Computed values

HSE06+D3(BJ) run on Cu2TeI6 in R-3 finished: calculated band gap = 2.0 eV
GW (G0W0@r2SCAN) run on rhombohedral RbAgBr2 in R-3m finished: calculated smallest valence-to-conduction band gap at the same k-point = 4.287 eV
DFT (r2SCAN) run on trigonal Y2Pt3PdZn2 in P3m1 finished: ρ(300 K) = 15 micro-ohm cm
MS0 run on monoclinic Hf4CO in P2/m finished: calculated band gap = 0.0 eV
MACE-MPA-0 (machine-learned potential) run on monoclinic K2SrZn2S4 in C2/m finished: cell volume per atom = 26 Å³/atom
hybrid DFT (HSE06) run on orthorhombic ordered In0.25Ga0.75Sb0.75As0.25 in Pmm2, [100] axis strained uniaxially by -0.75% finished: calculated band gap = 0.2 eV
optB88-vdW run on tetragonal GaAlNP in P-4m2 (remark: doubtful: it includes the strain energy of another functional's geometry) finished: formation energy per atom = -0.7 eV atom⁻¹
evGW0@PBEsol run on rhombohedral ordered Mg0.5Cd0.5S in R-3m finished: calculated smallest valence-to-conduction band gap at the same k-point = 3.030 eV
SCAN run on CuAu-I-type PtMn, (110) in-plane biaxial strain of +2.25%, no out-of-plane cell relaxation finished: magnetic moment = 0.0 μB per atom
MACE-MPA-0 (machine-learned potential) run on Sr2Ni2Si5Ge in Amm2 finished: S-wave velocity of the polycrystalline material = 3.266 km/s, Debye temperature from elastic constants = 414.6 K
PBEsol+DMFT run on tetragonal CoGe2 in I4/mcm finished: maximum PM-phase persistent d-shell moment = 0.120 μB, largest instantaneous d-electron local moment = 1.378 μB, quasiparticle mass enhancement 1/Z = 1.246
DFT (PBEsol) run on YInOSe2 in P4/nmm (remark: doubtful) finished: reciprocal of the direction-averaged inverse hole effective mass = 0.445 m0
DFT (r2SCAN) run on YNbO4 in P2/c finished: length of lattice vector a = 5.107 angstrom, b-axis lattice constant = 5.431 angstrom, c-axis length = 5.312 angstrom, crystallographic density Dx = 5.568 g/cm³, nearest-neighbor distance averaged over all atoms = 1.968 angstrom, β (conventional cell) = 95.71 degrees; vs measured: YNbO4 (C2/c): density = 5.52 g/cm³
DFT (r2SCAN) run on orthorhombic CaHg in Cmcm finished: lowest ω_opt(Γ) (< 0 if imaginary) = 50.38 cm⁻¹
DFT (r2SCAN) run on tetragonal Mg2AgGaTe4 in I-42m finished: formation energy per atom = -0.7 eV atom⁻¹
B3PW91 run on rhombohedral BaPbTe2 in R-3m, in the unit cell of BaCaTe2 finished: calculated smallest valence-to-conduction band gap at the same k-point = 2.634 eV
DFT (r2SCAN) run on Mg4CdO5 in C2/m finished: electron effective mass m* = 0.34 m0
r2SCAN+rVV10 run on orthorhombic ordered NiGe0.5Si0.5 in Pmc21 finished: cell volume per atom = 12 Å³/atom
DFT (r2SCAN) run on triclinic AgZnVS3O in P1 (remark: doubtful) finished: n∞ (orientational average) = 2.687
DFT (PBEsol) run on Sc2O3 in C2/m finished: lowest ω_opt(Γ) (< 0 if imaginary) = 100.2 cm⁻¹, relative permittivity εr (electronic contribution, averaged over directions) = 4.675, n∞ (orientational average) = 2.162; vs measured: Sc2O3 (Ia-3): electronic permittivity = 3.96 (square of refractive index), refractive index = 1.91
SCAN run on TiZrO4 in Pmc21 finished: calculated smallest valence-to-conduction band gap at the same k-point = 3.526 eV; vs measured: TiZrO4 (alloy, Pbcn): band gap = 3.65 eV (diffuse reflectance at room temperature)
DFT (r2SCAN) run on rhombohedral Pb2Hg2Zn3Te7 in R3m, in the unit cell of Cd2Hg2Zn3Te7 (remark: without LO-TO splitting) finished: maximum zone-center phonon frequency (no LO-TO splitting) = 197 cm⁻¹
MS1 run on rhombohedral BaPdCuGa in R3m finished: formation energy per atom = -0.5 eV atom⁻¹
DFT (PBEsol) run on monoclinic Ba2La2O2S3 in C2/m, in the unit cell of Sr2La2O2S3 (remark: without LO-TO splitting) finished: maximum zone-center phonon frequency (no LO-TO splitting) = 510 cm⁻¹
DFT (r2SCAN) run on cubic Ni3Sb in Pm-3m finished: DOS within ~0.2 eV of EF = 0.870 states/eV per atom, ⟨vF⟩ = 2.795 10⁵ m/s
DFT (r2SCAN) run on cubic TiNbMoCu in F-43m, (001)-plane biaxial strain: -1% finished: DOS within ~0.2 eV of EF = 0.940 states/eV per atom, ⟨vF⟩ = 3.457 10⁵ m/s, strain energy per atom = 1.496 meV per atom, mean in-plane normal stress in the tension-positive convention = -1.603 GPa
DFT (PBEsol) run on AgInAt4 in I-4, +0.8% biaxial strain in the (001) plane (remark: without LO-TO splitting) finished: maximum zone-center phonon frequency (no LO-TO splitting) = 151 cm⁻¹
MACE-MPA-0 (machine-learned potential) run on Sc3Pt2Mg in P4/mmm finished: single-crystal elastic constant C44 = 44.44 GPa, VRH Poisson's ratio = 0.308, polycrystalline longitudinal sound velocity = 3.764 km/s, S-wave velocity of the polycrystalline material = 1.983 km/s, Debye temperature from elastic constants = 245.5 K
DFT (r2SCAN) run on 2H delafossite AuAlO2 finished: crystallographic density Dx = 9.549 g/cm³, nearest-neighbor distance averaged over all atoms = 1.969 angstrom, length of lattice vector a = 2.900 angstrom, c-axis length = 12.23 angstrom, mean distance d_avg of the 2 nearest atoms from the Au site = 2.115 angstrom
DFT (PBEsol) run on RbVN2 in Fd-3m finished: electron effective mass m* = 0.20 m0
SevenNet-l3i5 (machine-learned potential) run on monoclinic ordered Mg0.25Hg0.75S0.5Te0.5 in Pm, (001) in-plane biaxial strain of +1.6%, no out-of-plane cell relaxation finished: strain energy per atom = 4.136 meV per atom, mean in-plane normal stress in the tension-positive convention = 1.287 GPa
DFT (PBEsol) run on Hf4RhIn in P4/mmm, +2.4% biaxial strain in the (001) plane finished: DOS within ~0.2 eV of EF = 0.650 states/eV per atom, mean in-plane normal stress in the tension-positive convention = 2.299 GPa